First-principles data

InAlO3 (P63/mmc), gap: G0W0, wavelength: 589, thickness: 500 by G0W0@r²SCAN → calculated target G0W0 bandgap for the scissors-shifted spectrum 4.83 eV
FeB (Cmcm) by r²SCAN → bulk modulus B 256 GPa; vs measured: FeB (Pnma): bulk modulus = 248 GPa (powder, X-ray diffraction in a diamond anvil cell to 24 GPa)
(001)-oriented NdTiGe surface (P4/nmm) by r²SCAN → vacuum work function 2.62 eV
zinc-blende MgSe by HSE06 → calculated E_g 3.62 eV; vs measured: band gap = 4.0 eV (zincblende)
CaCu5-type YNi5 by r²SCAN → volume per atom 13.2 Å3/atom; vs measured: volume = 13.65 Å³/atom (diffraction)
La3SnS6 (Cmc21) by r²SCAN+rVV10 → formation energy per atom -1.98 eV per atom
Co13Cu3 (Amm2) by r²SCAN → shear elastic modulus 74 GPa, Young modulus 197 GPa
ScMn6Sn6 (P6/mmm) by r²SCAN → formation energy per atom -0.15 eV per atom
ZrCoBi (F-43m) by r²SCAN+rVV10 → energy of the PbFCl-type phase relative to this phase 249 meV atom⁻¹
Zn4MnTe4Se (I-4), (210) surface by r²SCAN → surface formation energy 0.34 J/m^2
(11-22)-oriented Ba5Ru2O10 surface (P63/mmc) by r²SCAN (remark: perhaps lowered by a distortion) → surface formation energy 0.86 J/m^2
Ba5B4TeO14 (P4/mnc) by diffusion Monte Carlo on cohesion (with LDA's fixed nodes, against r²SCAN) → DMC correction to the cohesive energy -0.16 eV per atom